DFT results

* Zr4CuAl7 (P2/m): r²SCAN mean atomic volume 17.2 Å³/atom
* SbSi2Ta4Ti (I4/mcm, #140): r²SCAN density ρ 11.88 g/cm^3, energy relative to competing phases 60 meV per atom, cohesive energy 6.59 eV per atom, DOS at the Fermi level 0.42 per eV per atom
* Co2Ir5Mn (100) surface (Amm2, #38), slab: large: learned potential, on a structure that it relaxed and DFT didn't MLIP adsorption energy of N (MLIP-relaxed structure, no DFT relaxation) -0.62 eV, MLIP adsorption energy of O (MLIP-relaxed structure, no DFT relaxation) 0.18 eV, E_ads(N) − E_ads(O) from an MLIP (MLIP-relaxed structure, no DFT relaxation) -0.80 eV
* RhSc2Te6 (P-31m, #162): rev-vdW-DF2 density ρ 6.29 g/cm^3, energy relative to competing phases 137 meV per atom, DOS at the Fermi level 0.53 per eV per atom
* BiO4P (I41/amd, #141): r²SCAN density ρ 6.43 g/cm^3, energy relative to competing phases 31 meV per atom, cohesive energy 4.90 eV per atom; vs experiment: BiO4P (P21/m): density = 6.323 g/cm³
* AlKTe2 (R3, #146): r2SCAN+rVV10 E_f -0.81 eV per atom
* TlIn4Al5F30 (P-1): r2SCAN+rVV10 B_0 40 GPa
* MnN (P63/mmc, #194): r²SCAN maximum magnetic moment on an individual atom 3.66 Bohr magnetons, magnetic polarization J 0.00 T, absolute DOS spin polarization at E_F 0.00 %, energy of the lowest non-ferromagnetic order relative to the ferromagnetic state -161 meV per magnetic atom; vs experiment: MnN (theta-MnN, tetragonally distorted NaCl type, I4/mmm): ordered moment = 3.3 μB (for Mn, 300 K, neutron powder diffraction)
* K16N15ClO16F32 (Cm): r2SCANh calculated bandgap energy 3.25 eV
* Ta (Im-3m, #229): r²SCAN modulus of rigidity (G) 67 GPa, E 181 GPa; vs experiment: shear modulus = 68.9 GPa, Young's modulus = 186 GPa (bulk)
* VO2(M1) (P21/c): r2SCAN+U overpotential for the oxygen evolution reaction (OER) 1.52 V, free energy change from *OH to *O 0.73 eV, free energy of adsorption ΔG_ads of OH 0.86 eV, abs(ΔG_O* − ΔG_OH* − 1.6 eV) 0.87 eV
* Mo4Na2O13 (P-1, #2): r²SCAN density ρ 4.03 g/cm^3, energy relative to competing phases 5 meV per atom, cohesive energy 5.39 eV per atom
* Li17N6H (P31m), (11-20) surface: r²SCAN (remark: may be polar) surface energy per unit area 0.75 J/m²
* BaNbO6SnTl (F-43m, #216): r²SCAN E_f -2.38 eV per atom
* Al3Au2O6 (11-20) surface (P-62m, #189): r²SCAN surface energy per unit area 1.04 J/m²
* HfNa2O3 (C2/m, #12): r²SCAN E_f -2.85 eV per atom
* HgZn6O7 (R3): r²SCAN minimum principal piezoelectric strain coefficient for a field along the polar axis -6.5 pC/N, maximum thickness-shear electromechanical coupling coefficient k² 16.6 %, max. clamped-film piezoelectric constant e31,f 1.29 C m⁻², maximum piezoelectric energy-harvesting FOM (e31,f)²/(ε_0ε_r) 13.9 GPa
* rocksaline MgMoN2: mBJ calculated difference between the lowest direct gap and the fundamental band gap in mBJ 0.94 eV
* Bi4Pt3 (P-3m1, #164): r2SCAN+D4 E_f -0.24 eV per atom
* As3CsO12Zr2 (01-12) surface (R-3c, #167): HSE06, as a correction to r2SCAN+rVV10 HSE06 depth of the valence band maximum below the vacuum level 8.72 eV
* Bi2La4MgO4 (Cmce, #64): r²SCAN density ρ 7.52 g/cm^3, energy relative to competing phases 39 meV per atom, cohesive energy 5.70 eV per atom
* MnP-type IrSi (Pnma): r2SCAN+rVV10 E_f -0.72 eV per atom; vs experiment: formation enthalpy = -134 kJ/mol, or -0.694 eV/atom (298 K)
* CoMnN7V5 (P3m1, #156), nonmagnetic calculation: r²SCAN density ρ 6.66 g/cm^3, cohesive energy 5.58 eV per atom, DOS at the Fermi level 0.331 per eV per atom
* CaO6Pt3 (Cmmm, #65): r²SCAN mean atomic volume 11.9 Å³/atom
* AuHf11O36Zn12 (101) surface (P1, #1): r²SCAN (remark: may be polar) surface energy per unit area 1.47 J/m²
* H4Li2O6Te (010) surface (C2/m, #12): r2SCAN+rVV10 surface energy per unit area 0.45 J/m²
* HfPr2S5 (Pnma, #62): r²SCAN mean atomic volume 21.7 Å³/atom
* BiO4V (P3221, #154): GGA-PBEsol density ρ 5.17 g/cm^3, energy relative to competing phases 41 meV per atom; vs experiment: BiO4V (pucherite, Pbcn): density = 6.57 g/cm³ (calculated from X-ray cell)
* Ca2CrMgO6 (P21/c, #14): r2SCAN+U modulus of rigidity (G) 84 GPa, E 214 GPa
* B2O6PbZn (R-3, #148): r2SCAN+rVV10 E_f -1.98 eV per atom
* GaMn3N (Pm-3m, #221): r²SCAN modulus of rigidity (G) 68 GPa, E 170 GPa
* NOTi6 (10-10) surface (P-31c, #163): r²SCAN work function Φ 3.17 eV